How well do first-principles methods describe K2Na(NH2)3 (P42/m)?

Volume
- calculated, r2SCAN: 12.54 Å³/atom
- expt.: 12.64 Å³/atom (diffraction)